DFT results

crystal & symmetry & theory & result & measured \\
\hline
orthorhombic MnCu$_3$Te$_2$S$_2$ & Cmm2 & r2SCAN + spin-orbit coupling & magnetic anisotropy constant 1.64 MJ/m³; magnetic anisotropy energy 1.8 meV per magnetic atom; spin magnetisation 0.14 T & - \\
HgFe2Br8 & C2/m & r2SCAN+U+rVV10 & largest spin moment within a sphere 3.85 μB & - \\
delafossite RhCuO$_2$ & - & r2SCAN & r2SCAN gap without the coupling 0.99 eV & band gap = 1.9 eV (3-layer polytype, powder, absorption edge in diffuse reflectance) \\
monoclinic CrMnS$_4$ & C2/m & r2SCAN+rVV10 & field gradient Vzz (Mn) 0.21 ×10²¹ V/m²; field gradient's asymmetry (Mn) 0.39; quadrupole coupling size (Mn) 1.65 MHz; highest NQR line (Mn) 0.482 MHz; field gradient Vzz (Cr) -0.23 ×10²¹ V/m²; field gradient's asymmetry (Cr) 0.97 & - \\
tetragonal Ga$_4$ZnAg$_3$Ca$_2$ & P$\bar{4}$m2 & r2SCAN & mean Bader charge (Ca) 1.42 e; mean Bader charge (Ag) -0.74 e; mean Bader charge (Zn) -0.12 e; mean Bader charge (Ga) -0.13 e & - \\
monoclinic Al$_3$O$_4$F & Cc & r2SCAN & elastic constant (C11) 328 GPa; elastic constant (C12) 109 GPa; elastic constant (C13) 127 GPa; elastic constant (C22) 434 GPa; elastic constant (C23) 107 GPa; elastic constant (C33) 396 GPa & - \\
monoclinic Bi$_2$Pb$_2$O$_7$ & Cm & r2SCAN & formation energy -1.1 eV per atom & - \\
Ba2ZnPuS5 & Cmc21 & r2SCAN+rVV10 & electron mass (along a) 4.0 m_e; electron mass (along b) 11 m_e; electron mass (along c) 36 m_e & - \\